DFT results

Crystal & Space group & expt. & Method & Volume [Å³ per atom] \\
\hline
Cd$_2$Rb$_2$F$_4$BrCl & I4mm & - & MACE-MPA-0+D3(BJ) (machine-learned potential) & 24 \\
SrCaMg2 & C2/m & - & TM & 33 \\
V3Mo3Sn2 & R32 & - & HSE06 & 15 \\
ZrZn & Pnma & ZrZn (Pm-3m): volume = 18.56 Å³/atom (diffraction) & LDA & 18 \\